First-principles data

Compound & Symmetry & System & Method & Remark & Result & lab value \\
\hline
Ag3 As1 Se4 & #215 & Si replacing As, 1-in-4 replacement & r2SCAN & - & electronic density of states near the Fermi level (within about 0.4 eV) 0.419 states/eV per atom & - \\
Ge1 O8 Sn3 & #47 & neutral Sn vacancy defect (site 1 of 3), 24-atom supercell & PBEsol & - & total magnetic moment per cell 4 μ_B; max. atomic spin moment ms 0.478 μ_B & - \\
Hf2C & Fd-3m & (110) surface, 8.1 Å film & BLYP & doubtful: it includes the strain energy of another functional's geometry & surface energy σ 2.49 J m-2 & - \\
Ta2SnO6 & C2/m & (110) surface, 3.5 Å film & r2SCAN & doubtful: the cell's symmetry or starting geometry may have kept it from a lower structure & IP 6.63 eV & - \\
K1 Li1 Mg1 O2 & #12 & - & PBEsol & - & Debye temperature derived from elastic moduli 479.1 K & - \\
MnGa2O4 & C2/m & - & HSE06 & not the ground state & max. atomic spin moment ms 4.434 μ_B & MnGa2O4 (spinel, Fd-3m): ordered moment 3.6 μB (for Mn, Mn2+ on tetrahedral A sites, neutron diffraction) \\
Ga2 Se1 Te1 & #156 & 2D sheet, 2-layer & PBE0@PBE & - & theoretical band-gap energy 2.33 eV & GaTe0.5Se0.5 (alloy, monoclinic, C2/m): band gap 1.8 eV (nanostructure, photoluminescence) \\
Cs2YbCl4 & I4/mmm & (100) surface, 10.6 Å film & HISS & - & conduction band minimum below the vacuum level 1.03 eV & - \\
Ga1 O1 P1 S3 & #1 & - & HSE06 & - & a 5.316 Å; lattice constant b 5.639 Å; c 5.729 Å & - \\
cubic Laves phase PuPt2 & - & - & LDA & - & electronic density of states near the Fermi level (within about 0.4 eV) 2.242 states/eV per atom; degree of spin polarisation around EF 80.16 %; max. atomic spin moment ms 4.925 μ_B & - \\
Al2 Ga3 P4 Sb1 & #8 & - & PET-MAD-S 1.6 (machine-learned potential) & - & enthalpy of formation -0.50 eV atom⁻¹ & - \\
InAl2BAs4 & R3m & (11-20) surface, 9.8 Å film & LDA & doubtful: it includes the strain energy of another functional's geometry & surface energy σ 0.57 J m-2 & - \\